Computed values

LDA gives wurtzite ZnO (space group P63mc) (remark: the highest of several in any direction) a Γ-point LO phonon wavenumber of 559 cm-1. Experiment gives it a zone-centre LO phonon of 583 cm⁻¹ (wurtzite, E1, bulk, Raman).
rVV10 predicts that α-Ti has an elastic stiffness c33 of 193 GPa, an elastic stiffness c44 of 43.2 GPa and an elastic stiffness c66 of 47.2 GPa. In experiments on it, the C33 is 181 GPa (hcp alpha, single crystal, ultrasonic), the C44 is 46.7 GPa (single crystal, 300 K) and the C66 is 35 GPa (hcp).
RPBE gives BaEr2ZnO5 (space group Pnma) a lattice parameter along the a axis of 12.443 Å, a b-axis length of 5.762 Å and a c of 7.169 Å. As measured, BaEr2ZnO5 (Pnma) has a = 7.045, b = 12.298, c = 5.694 Å (orthorhombic green phase (BaY2CuO5 type), (Pbnm setting, x-ray powder Rietveld refinement, on the paper's own axes).
HSE06 predicts that Ag5IO6 (space group R-3c, No. 167) (r2SCAN-optimized structure) has a calculated energy band gap of 1.1 eV. Experimentally, it has a band gap of 1.4 eV (optical).
r2SCANh gives C15 HfZn2 a lattice parameter along the a axis of 7.302 Å. Experiment gives it a = 7.32 Å (experimental value quoted from Drašner and Blažina).
PBE+D3 predicts that cubic spinel CdCr2O4 has a lattice parameter along the a axis of 8.620 Å. In the lab, CdCr2O4 (Fd-3m) shows a = 8.567 Å (spinel).
HSE06+D3 gives ZnWO4 (space group P2/c) a calculated energy band gap of 4.5 eV.
r2SCANh predicts that kyawthuite (BiSbO4) (space group C2/c, No. 15) (remark: the highest polar mode's) has a TO phonon frequency at Γ of 723 cm-1.